Simulation summary

GFN1-xTB (tight binding) gives cubic ordered BeSe0.75S0.25 (P-43m) (-3% biaxial strain in the (111) plane) an elastic strain energy of 23.29 meV atom⁻¹ and an average in-plane stress (tensile positive) of -8.052 GPa.
PET-MAD-S 1.6 (machine-learned potential) predicts that hexagonal FeHfGe (P-62m) (-1% biaxial strain in the (10-10) plane) has an elastic strain energy of 2.825 meV atom⁻¹ and an average in-plane stress (tensile positive) of -3.095 GPa.
MACE-MPA-0 (machine-learned potential) gives Zr4Hf3N7 (C2/m) (+3% biaxial strain in the (001) plane, other dimensions held) an elastic strain energy of 36.29 meV atom⁻¹ and an average in-plane stress (tensile positive) of 14.99 GPa.
PBE0 predicts that tetragonal ordered Sc0.5In0.5N (P-4m2) has a computed bandgap of 2.87 eV.
DFT-LDA gives tetragonal Zn3SnTe4 (P4/mmm) (at 2 GPa) a mean density of states in a window of roughly ±0.2 eV centred on EF of 0.294 states/eV per atom.
GGA-PBEsol predicts that monoclinic Sn2CoPdAg4 (Pm) has a mean density of states in a window of roughly ±0.2 eV centred on EF of 0.581 states/eV per atom, a spin polarization ratio near the Fermi energy of -31.50 % and a largest atomic spin magnetic moment of 1.098 μ_B.
GFN1-xTB (tight binding) gives monoclinic SnGe10Si (Pm) a mean density of states in a window of roughly ±0.4 eV centred on EF of 0.075 states/eV per atom.
GGA-PBE predicts that orthorhombic NiPtSi2 (Pmc21) (-2% uniaxial strain along [010]) has a density of states at the Fermi level of 0.228 states/eV per atom, an elastic strain energy of 2.930 meV atom⁻¹ and an axial stress under uniaxial loading (tensile positive) of -3.510 GPa.
GGA-PBE predicts that orthorhombic ordered Ge0.5Si0.5O2 (Cmmm) has a lowest Γ-point phonon frequency excluding acoustic modes (imaginary reported as negative) of 166.4 1/cm.
HSE06@PBE predicts that a sheet of SnO (-3% uniaxial strain along a shortest lattice vector) has a computed direct band gap of 4.122 eV.
DFT-LDA predicts that h-tungstia (P6/mmm) has a V/N of 14.6 A^3/atom. In experiments on it, the volume is 14.99 Å³/atom (diffraction).
PET-MAD-S 1.6 (machine-learned potential) predicts that a 2D form of HgPbSe2 (+1.5% biaxial strain in its plane) has an elastic strain energy of 3.418 meV atom⁻¹ and an average in-plane stress (tensile positive) of 0.879 N/m.
HSE06@PBE gives Pb2ZrSnO6 (Amm2) (-1% biaxial strain in the (001) plane) a computed bandgap of 3.42 eV.
PBE0@PBE predicts that tetragonal ZnMg2O3 (I4/mmm) (+0.8% biaxial strain in the (001) plane) has a computed bandgap of 5.04 eV.
GGA-PBE predicts that tetragonal indium monoantimonide (P4/mmm) has a mean density of states in a window of roughly ±0.2 eV centred on EF of 0.521 states/eV per atom and an average electron speed at the Fermi level of 9.363 10⁵ m/s.
PW91 gives cubic perovskite VSrO3 (no spin) (remark: doubtful: it includes the strain energy of another functional's geometry) an energy relative to the ferromagnetically initialized configuration of 11.17 meV per V atom.
PBEsol+SOC predicts that θ-Ni2Si (P63/mmc) (at 10 GPa) (remark: doubtful: the average over energy may be far from the value at the Fermi level itself, and can even change the other way) has a mean density of states in a window of roughly ±0.2 eV centred on EF of 0.550 states/eV per atom.
optB88-vdW gives tetragonal ordered Ga0.5Al0.5Bi (P-4m2) (on the lattice of GaAlSb2) a computed bandgap of 0.00 eV.
GGA-PBE gives monoclinic TlCs4F5 (C2/m) (remark: doubtful) a CBM effective mass of 1.10 m_e.
r²SCAN predicts that monoclinic Pt2IrPd3Ge3 (Pm) (-3% biaxial strain in the (010) plane) (remark: doubtful) has an elastic strain energy of 19.83 meV atom⁻¹.
PET-OMat-S (machine-learned potential) predicts that tetragonal LiCs2SbBr6 (P4/mmm) has an incompressibility of 13 GPa.
GGA-PBE predicts that hexagonal GaMg6Sb (P-6m2) (on the lattice of In6GaSb) has a mean density of states in a window of roughly ±0.2 eV centred on EF of 0.458 states/eV per atom.
SCAN predicts that trigonal ordered WSe1.75Te0.25 (P3m1) (+3% biaxial strain in the (0001) plane, other dimensions held) has a computed bandgap of 0.44 eV.
GGA-PBEsol gives orthorhombic AlSc2N3 (Immm) an energy per atom referenced to the C2/m-ordered phase with 44% unlike pairs of 16.65 meV atom⁻¹.
GGA-PBE predicts that CoAg (P-6m2) has a V/N of 14.6 A^3/atom.
PBE+U predicts that monoclinic CrCoSrF7 (C2) has a lattice parameter a of 10.90 Å, a cell parameter along the b axis of 10.06 Å, a lattice parameter c of 5.471 Å and a conventional-cell β of 118.5 degrees.
GGA-PBEsol gives hexagonal Ru3Mo3Ge2Si (P-6) a mean density of states in a window of roughly ±0.2 eV centred on EF of 1.041 states/eV per atom.
HSE06@PBE predicts that monoclinic PtSnS4 (C2/m) (+3% biaxial strain in the (001) plane, other dimensions held) has a computed direct band gap of 1.878 eV.
GGA-PBEsol predicts that tetragonal ordered Hf0.75Zr0.25O2 (P-42m) has a D_calc of 9.609 g/cc and a mean NN distance of 2.057 Å.
optB88-vdW predicts that trigonal ordered In0.5Ga0.5P0.5As0.5 (P3m1) has a V/N of 25.5 A^3/atom.
GW (G0W0@PBE) gives rhombohedral ordered Ga0.5Al0.5Sb (R3m) a computed direct band gap of 0.628 eV.
GGA-PBEsol gives monoclinic SnGeSiS6 (Cc) (at 3 GPa) a computed bandgap of 1.57 eV.